DFT results

Sr3PbF8 [Cmmm] | PET-MAD-S 1.6 (machine-learned potential) (remark: without LO-TO splitting) | top zone-centre optical mode: 342 cm⁻¹
ordered Zr0.4Ti0.6N [C2/m] | DFT-PBEsol | formation energy: -1.9 eV per atom
MgCo6Ga6 [P6/mmm] | PET-OMat-S (machine-learned potential) | V/N: 13 Å³/atom
In2PN [P-4m2] | MACE-MPA-0 (machine-learned potential) (remark: without LO-TO splitting) | top zone-centre optical mode: 403 cm⁻¹
MoSeTe [P3m1], under 2 GPa | r2SCAN+rVV10 | V/N: 22 Å³/atom
CoPtNi2Si4 [Pm] | GFN1-xTB (tight binding) (remark: doubtful: it relaxed to a cell whose proportions differ from the given one's by over 8%) | G_VRH: 46.17 GPa | E_Hill: 123.2 GPa | Poisson's ratio (Hill): 0.334 | vL (polycrystal): 5.080 km s⁻¹ | vt (polycrystal): 2.535 km s⁻¹ | ΘD (elastic): 351.5 K
SbAlO3 [P4mm], under 0.5 GPa | rev-vdW-DF2 | computed min. direct gap: 2.025 eV
ordered In0.25Ga0.75Te0.375Se0.625 [P3m1], +2.4% shear, axes [1-100] and [0001] | PBE+D3(BJ) | computed min. direct gap: 0.343 eV
In2GaAs3 [I-4m2], -1.6% (001) biaxial strain | DFT-PBE | (001) out-of-plane strain: 1.576 %
ordered Hf0.25Zr0.25Ti0.5Se2 [Pmm2], +1% (001) biaxial strain | DFT-PBEsol (remark: doubtful: the average over energy may be far from the value at the Fermi level itself, and can even change the other way) | density of electronic states g(E) within roughly 0.4 eV on either side of the Fermi level: 0.338 states/eV per atom
TaSi2C3 [P3m1] | PET-OMat-S (machine-learned potential) (remark: without LO-TO splitting) | top zone-centre optical mode: 806 cm⁻¹
Bi2O2Se [I4/mmm], +0.8% biaxial strain in the (001) plane | HSE06@PBE | computed band gap: 1.1 eV
cubic perovskite barium ruthenium trioxide [Pm-3m] | DFT-PBEsol | magnetic moment: 0.3 μB per atom; vs experimental value: saturation moment per atom = 0.16 μB (3C cubic perovskite)
LiFeP [P4/nmm] | rSCAN | density of electronic states g(E) within roughly 0.2 eV on either side of the Fermi level: 0.483 states/eV per atom
Mo3Co2Al6 [P-1] | DFT-PBE | magnetic moment: 0.0 μB per atom
B19 MoIr [Pmma], under uniaxial strain of +2% in the [010] direction | DFT-r2SCAN | density of electronic states g(E) within roughly 0.2 eV on either side of the Fermi level: 0.665 states/eV per atom | mean Fermi speed: 5.753 10⁵ m/s | energy difference ΔE with respect to the unstrained lattice: 9.696 meV atom⁻¹ | uniaxial stress (+ tensile, − compressive): 10.14 GPa
HfZnO3 [R32] | SevenNet-l3i5 (machine-learned potential) | V/N: 12 Å³/atom
Zn6Te5S [P31m] | MACE-MPA-0 (machine-learned potential) | lowest optical-branch frequency at the BZ center (negative for an imaginary mode): 44.63 cm⁻¹
CaBGeN [P4/nmm] | DFT-PBEsol | formation energy: -0.6 eV per atom
FeCoPtNi [Pmmm] | PET-OMat-S (machine-learned potential) | V/N: 12 Å³/atom
tantalum digermanide (TaGe2) [P6222] | revTPSS | density of electronic states g(E) within roughly 0.2 eV on either side of the Fermi level: 0.380 states/eV per atom
EuAl4 [I4/mmm] | SevenNet-l3i5 (machine-learned potential) (remark: without LO-TO splitting) | top zone-centre optical mode: 355 cm⁻¹
ZnCuRh4O8 [F-43m], -2.4% (111) biaxial strain | DFT-PBE | density of electronic states g(E) within roughly 0.4 eV on either side of the Fermi level: 0.394 states/eV per atom | energy difference ΔE with respect to the unstrained lattice: 9.749 meV atom⁻¹
CsAgO [I4/mmm], started as I4/m | DFT-PBEsol | energy relative to the I4/mmm phase: -0.01 meV atom⁻¹
ScAl3O6 [R3] | vdW-DF (remark: doubtful) | directionally averaged hole effective mass (harmonic mean): 1.123 m0
pyrochlore Y2Hf2O7 [Fd-3m], at 4 GPa | SevenNet-0 (machine-learned potential) | lowest optical-branch frequency at the BZ center (negative for an imaginary mode): 46.64 cm⁻¹
cubic caesium cadmium chloride [Pm-3m] | DFT-PBEsol | V/N: 28 Å³/atom; vs experimental value: volume = 28.12 Å³/atom (diffraction)
FeCoPd2B4 [Pm] | SevenNet-l3i5 (machine-learned potential) (remark: doubtful: it relaxed to a cell whose proportions differ from the given one's by over 8%) | V/N: 9 Å³/atom
ordered Sn0.75Si0.25O2 [Immm] | rSCAN | computed min. direct gap: 2.078 eV
InBPAs [P3m1], -0.8% (10-10) biaxial strain | DFT-PBEsol | density of electronic states g(E) within roughly 0.2 eV on either side of the Fermi level: 0.078 states/eV per atom | energy difference ΔE with respect to the unstrained lattice: 1.495 meV atom⁻¹ | mean in-plane stress σ∥ (positive = tensile): -1.569 GPa
FePtNi2 [Pmma] | DFT-PBEsol | V/N: 12 Å³/atom
NiCuAl2 [P4/mmm] | DFT-PBEsol | formation energy: -0.5 eV per atom